At the MACE-MPA-0 (machine-learned potential) level, As4CdGeP2 [P-6m2] (remark: without LO-TO splitting) shows a highest phonon wavenumber at q = 0 (without LO–TO splitting) of 234 1/cm. At the PBEsol level, Ag2CoSn [Pm] shows a net magnetic moment μ of 0.3 μB per atom. According to PBEsol, Al3Ni [Pm-3m] has a B0 of 131 GPa. At the HSE06@PBE level, BiSbTe3 [Pmc21] shows a calculated smallest direct gap of 0.714 eV. According to HSE06, BaHf2O6Sr [Amm2] has a calculated smallest direct gap of 5.519 eV. According to MACE-MPA-0 (machine-learned potential), Ge2PdPt5Si [Amm2] (+1.6% isotropic strain within the (001) plane) has an E(ε) − E(0) of 3.104 meV atom⁻¹ and a mean biaxial stress (tension positive) of 2.000 GPa. According to HSE06@PBE, α-LiMgP (uniaxial strain ε = +0.5% along [110]) has a calculated band gap of 2.2 eV. When unstrained LiMgP (cubic MgAgAs type (C1b, half-Heusler), F-43m) is measured, the band gap is 2.3 eV (powder, 300 K, UV-Vis diffuse reflectance). According to r²SCAN, Ni [Fm-3m] (-1% biaxial strain in the (111) plane) has a calculated band gap of 0.0 eV. Experiment gives unstrained Ni (Fm-3m) a band gap of 0 eV (a metal, no gap). According to MACE-MPA-0+D3(BJ) (machine-learned potential), HfO8SiSn2 [C2] has a Hill shear modulus of 12.08 GPa, a Hill-averaged Young's modulus of 27.90 GPa, a Poisson's ratio (Voigt–Reuss–Hill average) of 0.155, an aggregate compressional wave velocity VP of 2.684 km/s, a vt (polycrystal) of 1.716 km/s and a Debye characteristic temperature from elastic data of 209.3 K. According to PBE, a free-standing 2D crystal of MoS4Ta (both in-plane lattice constants changed by +1.5%) has an electronic density of states near the Fermi level (within about 0.2 eV) of 0.420 states/eV per atom, an E(ε) − E(0) of 6.397 meV atom⁻¹ and an average in-plane stress (tensile positive) of 2.190 N/m. At the MACE-MPA-0 (machine-learned potential) level, gamma-CuTi-type AgTi (+0.8% isotropic strain within the (110) plane) shows a mean atomic volume of 18 Å3/atom. Experimentally, unstrained AgTi (P4/mmm) has a volume of 17.17 Å³/atom (diffraction). According to PET-MAD-S 1.6 (machine-learned potential), LiLaW2Se8 [I-4] (remark: without LO-TO splitting) has a highest phonon wavenumber at q = 0 (without LO–TO splitting) of 309 1/cm. At the PBEsol level, AlInN2 [P-6m2] (at the lattice parameters of GaAlN2) (remark: without LO-TO splitting) shows a highest phonon wavenumber at q = 0 (without LO–TO splitting) of 902 1/cm. According to PBE+U, CdCs4F12Ni3 [R-3m] has a formation energy of -2.7 eV/atom. According to rVV10, 1T-chromium diselenide has a unit-cell parameter a of 3.555 angstrom, a lattice parameter c of 5.720 angstrom, a ρ of 5.569 g/cc, an average nearest-neighbor distance ⟨dNN⟩ of 2.514 angstrom, a smallest first-neighbour distance of selenium of 2.514 angstrom and a maximum first-shell bond length around selenium of 2.514 angstrom. Measurements on CrSe2 (P-3m1) find a = 3.399, c = 5.915 Å (octahedral coordination). At the PBE level, As4La2Ni7 [Pmn21] shows a mean atomic volume of 16 Å3/atom. According to PBE, ZrSiO4 (zirconium orthosilicate) [P-3m1] (remark: doubtful) has a lattice parameter c of 10.27 angstrom and an average of the 4 shortest interatomic distances from the Zr site of 1.925 angstrom. At the r²SCAN level, AgCuIn4 [I422] shows a mean atomic volume of 21 Å3/atom. According to PBE+D3(BJ), Sb2S3 (antimony sulfide) [R-3m] (-1% isotropic strain within the (0001) plane) has a calculated smallest direct gap of 0.258 eV. Experiment gives unstrained Sb2S3 (Pnma) a smallest direct gap of 1.72 eV (single crystal, optical absorption). At the PBEsol level, rock-salt scandium mononitride (+2.4% isotropic strain within the (001) plane) shows a ρ of 4.222 g/cc, an average nearest-neighbor distance ⟨dNN⟩ of 2.211 angstrom, a smallest first-neighbour distance of scandium of 2.211 angstrom, a maximum first-shell bond length around scandium of 2.290 angstrom and a strain perpendicular to the (001) plane of -1.132 %. Experiment gives unstrained ScN (B1, Fm-3m) a density of 4.21 g/cm³. According to WC, C4Ta2WZr [Cmmm] (+2% isotropic strain within the (010) plane) has a mean atomic volume of 12 Å3/atom. According to PBEsol, Si4TaTi [Amm2] (ε_biax = +1.5% in the (001) plane, all other strains zero) has an electronic density of states near the Fermi level (within about 0.2 eV) of 0.449 states/eV per atom, an E(ε) − E(0) of 7.775 meV atom⁻¹ and a mean biaxial stress (tension positive) of 5.725 GPa. At the r2SCAN+rVV10 level, h-boron nitride [P63/mmc] (-0.75% isotropic strain within the (0001) plane) shows a mean atomic volume of 9 Å3/atom. Experimentally, unstrained BN (P63/mmc) has a volume of 9.04 Å³/atom (diffraction). According to WC, wurtzite aluminum arsenide (-1% isotropic strain within the (10-10) plane) has a calculated band gap of 1.5 eV. When unstrained AlAs (F-43m) is measured, the band gap is 2.16 eV (298 K). At the LDA level, BInN2 [C2/m] shows a formation energy of -0.3 eV/atom. According to PBE, Ag5Zn3 [Pm] has an electronic density of states near the Fermi level (within about 0.2 eV) of 0.285 states/eV per atom. According to PBEsol, VO2 [Pnma] has a net magnetic moment μ of 0.3 μB per atom. At the PBE level, infinite-layer FeO2Sr [P4/mmm] (ferromagnetic (100) planes stacked antiferromagnetically) shows an electronic density of states near the Fermi level (within about 0.4 eV) of 0.514 states/eV per atom, a largest local spin magnetic moment μ_spin of 2.916 μ_B and a relative energy vs. the run started from ferromagnetic order of 74.67 meV per Fe atom. When FeO2Sr (P4/mmm) is measured, the ordered moment is 3.6 μB (for Fe, at 10 K, by neutron diffraction, on a powder). According to r²SCAN, CGe2O6 [C222] (at 2.5 gigapascals) has an average electron effective mass of 0.48 mₑ. According to PBE, GeSnY [Cmcm] has a formation energy of -0.5 eV/atom. At the r2SCAN+D3(BJ)+SOC level, CsCl-type silver(I) bromide [Pm-3m] shows a calculated band gap of 0.6 eV. Measurements on AgBr (phase not stated) find a band gap of 2.7 eV (single crystal, 4.2 K, indirect). At the PBE level, InN [F-43m] shows a B0 of 121 GPa. Measurements on InN (wurtzite, P63mc) find a bulk modulus of 125 GPa (X-ray diffraction).